At the DFT-r2SCAN level, MgHf2N3(131) surface (space group C2/m) shows a surface energy of 1.4 J/m2.
At the strained cells' levels (r2SCAN, without spin-orbit coupling) level, BiSb3Te6 (space group C2/m) shows a holes' deformation potential of 5.4 eV.
According to DFT-HSE06, Zn2PdO3 (space group P-4m2) has a calculated band gap of 1.6 eV.
At the r2SCAN+rVV10 level, Na3CaLaN(10-18) surface (space group P3m1) shows a surface energy of 0.5 J/m2.
At the DFT-r2SCAN level, ScHf2TaC4 (space group R-3m) shows a formation energy of -0.9 eV/atom.
According to HSEsol, Mn2GaAlSi2 (space group P4mm) has a magnetic moment of 0.0 μB/atom.
According to DFT-r2SCAN, KBaBiUO7 (space group Imma) (temperature: 900, carriers: electrons, doping: 19) has a ratio of the best axis's peak power factor with electrons at 900 K by AMSET to the worst axis's at that doping of 95.9, a peak figure of merit with electrons at 900 K for an assumed lattice of 0.22, an electrons' deformation potential of 3.4 eV, an electronic permittivity, as AMSET was given it of 4.4, a static permittivity, as AMSET was given it of 15.3 and a polar phonon's effective energy of 44 meV.
At the r2SCAN+rVV10 level, zinc-blende ZnSe shows a shear modulus of 30 GPa and a Young's modulus of 78 GPa. Measurements on it find a shear modulus of 28.9 GPa (polycrystal, ultrasonic pulse-echo overlap) and a Young's modulus of 70 GPa (polycrystal, CVD).